Crystal & Symmetry & System & Theory & Remark & Result & experimental value \\
\hline
CoIn$_2$N$_2$Ti$_5$ & I4/mmm & - & HSE06 & not the ground state & net spin moment 0.3 Bohr magnetons per atom & - \\
Bi$_4$GeSnTe$_8$ & C2/m & 2D sheet, 2L & HSE06@PBE & - & ionization energy 5.1 eV & - \\
SnSi5C4Ge2 & P3m1 & neutral C vacancy (site 3 of 4), 36-atom cell & PBE & - & mean outward displacement of first-shell atoms from the defect site -0.189 Å; maximum displacement of a host atom from its unrelaxed position 1.115 Å & - \\
CSTa$_2$ & R$\bar{3}$m & (11$\bar{2}$0) face, t$_{film}$ = 4.9 Å & r2SCAN & - & density of states N(E) averaged over approximately E$_F$ ± 0.2 eV 0.511 states/eV per atom & - \\
CoAs & Pnma & - & PBE & - & lattice parameter a 5.265 Å; cell parameter along the b axis 3.494 Å; lattice parameter c 5.862 Å; density 8.245 g/cc; average nearest-neighbor distance 2.313 Å; minimum interatomic distance 2.313 Å & a = 5.28 Å (orthorhombic MnP-type, 300 K, Pnma setting, powder XRD, on the paper's own axes), density = 8.22 g/cm³ (300 K) \\
CoNiSi$_3$Ti & R3m & vanadium-for-Ti substitution, biaxially strained by -1% in the ordered crystal's own (0001) plane, 1 out of 4 & PBE & - & lattice parameter a 3.802 Å; lattice parameter c 19.56 Å; mean dopant–neighbour distance over the 10 closest atoms 2.573 Å; relative change in mean atomic volume -0.769 % & - \\
CHfNTi & R3m & (11$\bar{2}$0) face, t$_{film}$ = 7.8 Å & PBEsol & - & average nearest-neighbor distance 2.087 Å; slab thickness between the outermost nuclei 6.269 Å; minimum interatomic distance 1.993 Å & - \\
As$_2$Ga$_2$InSb & P3m1 & (11$\bar{2}$0) face, t$_{film}$ = 6.3 Å & PET-OMAD-S (machine-learned potential) & - & surface energy γ 0.5 J/m^2 & - \\